Computed values

Cs5H3F2 (C2/m), +2.4% biaxial strain in the (001) plane by LDA → strain energy per atom 3.557 meV/atom, mean in-plane stress (negative in compression) 0.887 GPa
ordered K0.5Na0.5CuTe0.5Se0.5 (C2/m) by PET-OMAD-S+D3(BJ) (machine-learned potential) → mean atomic volume 21.7 Å3/atom
NaLaSnO4 (P4/nmm) by r2SCAN → effective mass of electrons 0.43 m_0
BaAgP (P6_3/mmc) by PET-OMAD-S (machine-learned potential) → orientation-averaged phonon thermal conductivity at 300 K 3.063 W/m·K, κL perpendicular to c at 300 K 3.124 W/m·K, c-axis lattice thermal conductivity at 300 K 2.942 W/m·K, mean κ_lat of the monoisotopic crystal at T = 300 K 3.093 W/m·K
VWS4 (Amm2), on the lattice of NbWS4 by HSE06+D3(BJ) (remark: doubtful; without LO-TO splitting) → highest optical phonon frequency at Γ 469 1/cm
ordered Rb0.5Na0.5MgAs (P4mm) by HSE06 → bulk elastic modulus 22 GPa
Ga3AlBAs5 (R3m), on the lattice of Ga3AlBP5 by PBEsol → lowest ω_opt(Γ) (< 0 if imaginary) 33.51 1/cm
Nb2Pd (I4/mcm), -0.8% biaxial strain in the (001) plane by r2SCAN → a-axis lattice constant 6.322 Å, unit-cell edge length c 5.183 Å, ρ_calc 9.371 g/cc, mean nearest-neighbour distance 2.648 Å, minimum first-shell coordination distance d_min of Pd 2.591 Å, longest center-to-vertex distance in the Pd coordination polyhedron 2.735 Å
TaMoS3Te (P3m1), +1% biaxial strain in the (0001) plane by r2SCAN+rVV10 (remark: doubtful: a missing or small moment may come from starting with too little spin, or none) → net magnetic moment μ 0.00 μB/atom
Ge3STe5 (P3m1) by rVV10 (remark: without LO-TO splitting) → highest optical phonon frequency at Γ 171 1/cm
B2 PdIn, +2% biaxial strain in the (111) plane, other dimensions held by PET-MAD-S 1.6 (machine-learned potential) → strain energy per atom 11.04 meV/atom, mean in-plane stress (negative in compression) 4.854 GPa
CdMg2SSe2 (Imm2) by r2SCAN → highest Γ-point phonon frequency of the simulation cell 340.7 1/cm
ordered MgS0.25Te0.75 (Cm), +2% biaxial strain in the (001) plane by PET-OMAD-S (machine-learned potential) → mean atomic volume 30.7 Å3/atom
CaZnO2 (P-4m2) by r2SCAN-L → effective mass of electrons 0.28 m_0
zinc-blende gallium(III) arsenide (F-43m), +1.2% uniaxial strain along [111] by MS2 → mean atomic volume 23.1 Å3/atom [measured: unstrained GaAs (F-43m): volume = 22.59 Å³/atom (diffraction)]
W5Mo (P-3m1) by HSEsol+SOC → calculated energy gap 0.00 eV
21R-carborundum, +1.2% uniaxial strain along [1-100] by Tersoff (force field) → mean atomic volume 10.4 Å3/atom [measured: unstrained SiC (P3m1): volume = 10.34 Å³/atom (diffraction)]
La2GaTe (R-3m) by r2SCAN → room-temperature resistivity 135.5 micro-ohm cm
Ge2Si3C3 (P3m1), +4.5% shear strain between [11-20] and [1-100] by GFN1-xTB (tight binding) (remark: without LO-TO splitting) → highest optical phonon frequency at Γ 700 1/cm
InGeS3 (C2/m), -1% biaxial strain in the (001) plane by rVV10 → lowest ω_opt(Γ) (< 0 if imaginary) 28.49 1/cm
ZrGe2O6 (Cm) by rigid-ion Morse (force field) (remark: doubtful) → lowest ω_opt(Γ) (< 0 if imaginary) 181.8 1/cm
Ti5MoSi2 (P-4m2) by PBEsol → bulk elastic modulus 158 GPa
ordered Ta0.5Nb0.5Au (P4/mmm) by PET-OMat-S (machine-learned potential) (remark: without LO-TO splitting) → highest optical phonon frequency at Γ 177 1/cm
HgCu4 (I4/m), -1% uniaxial strain along [110] by r2SCAN → density of states within about 0.2 eV of the Fermi energy 0.273 states/eV per atom, strain energy per atom 0.300 meV/atom, axial stress under uniaxial loading (tensile positive) -0.525 GPa
Mn2GeS4 (I-42m) by PBEsol+SOC → net magnetic moment μ 0.00 μB/atom
Zr3SSe3Te2 (P3m1) by rVV10 → mean atomic volume 27.3 Å3/atom
CdCu4O5 (I-4m2) by PBEsol (remark: without LO-TO splitting) → highest optical phonon frequency at Γ 452 1/cm
BaTiV2O8 (P-3m1) by DSH → calculated minimum direct energy gap 5.174 eV
ordered In0.875Al0.125Sb (F-43m) by PET-MAD-S 1.6+D3(BJ) (machine-learned potential) → formation energy per atom -0.20 eV per atom
Ti3SeS5 (P31m) by rVV10 → formation energy per atom -1.38 eV per atom
CoMgSb (F-43m) by PBEsol (remark: without LO-TO splitting) → highest optical phonon frequency at Γ 267 1/cm
Hf2PbGeO8 (Cmmm) by PET-MAD-S 1.6 (machine-learned potential) → mean atomic volume 12.0 Å3/atom